Formula & Space group & System & Functional & Result & observed \\
\hline
Ba3MgSb2O9 & P-3m1 & at 300 K & r²SCAN & κL 5.6 W m⁻¹ K⁻¹; monoisotopic lattice thermal conductivity 5.6 W m⁻¹ K⁻¹; lattice thermal conductivity including grain-boundary scattering (100 nm grains) 3.7 W m⁻¹ K⁻¹; phonon thermal diffusivity 2.3 mm²/s; isochoric heat capacity per unit volume 2.47 MJ/(m³ K); heat-capacity-weighted anharmonic linewidth-to-frequency ratio in percent 2.0 & - \\
GdVO4 & I41/a & at 300 K & r²SCAN & κph ∥ a 6.7 W m⁻¹ K⁻¹; κL along b 6.7 W m⁻¹ K⁻¹; LTC along the c-axis 5.3 W m⁻¹ K⁻¹ & GdVO4 (I41/amd): thermal conductivity 8.5 W/(m K) (in the basal plane, 295 K, quasi-one-dimensional flash method); GdVO4 (zircon, I41/amd): thermal conductivity 12.3 W/(m K) (single crystal, along c, 300 K, undoped) \\
Cs2Rb2ZnBi2 & R-3m & at 300 K & r2SCAN+rVV10 & κph ∥ a 0.46 W m⁻¹ K⁻¹; κL along b 0.46 W m⁻¹ K⁻¹; LTC along the c-axis 0.44 W m⁻¹ K⁻¹ & - \\
HfBa2O2S2 & I4/mmm & 300 K & r²SCAN & κph ∥ a 4.1 W m⁻¹ K⁻¹; κL along b 4.1 W m⁻¹ K⁻¹; LTC along the c-axis 1.2 W m⁻¹ K⁻¹ & - \\